compound  symmetry  case  measured  functional  calculated smallest direct gap [eV]
ilmenite-type CdSnO3  -  -  band gap 3.07 eV (ilmenite)  PBE0@PBE  3.606
rhombohedral TiRuO3  #161  7.5 GPa  -  PBEsol  0.304
hexagonal MgZnO2  #187  under uniaxial strain of +1.6% in the [0001] direction  MgZnO2 (alloy, P63mc): band gap 4.5 eV (film)  PBEsol+D3(BJ)  1.942
monoclinic Na2TiO3  #15  -  -  LDA  3.375
tetragonal MgSnSe2  #99  -  -  rev-vdW-DF2  0.462
SnBi2Te4  -  free-standing 2D crystal  -  HSE06@PBE  1.143
Ge9Si  R3m  +0.75% shear strain between [1-100] and [0001]  -  LDA  0.186
monoclinic NaCuH2S2  #5  -  -  HSE03  3.854